Calculated properties

Q: What does RS-DDH give for P substituting for O in BaAlBO3F2 in P-62c (1 in 18) (remark: doubtful)?
A: The calculated widest DOS gap near the Fermi level EF is 4.067 eV.
In the lab, undoped BaAlBO3F2 (P-62c) shows an optical gap of 7.52 eV (UV absorption edge).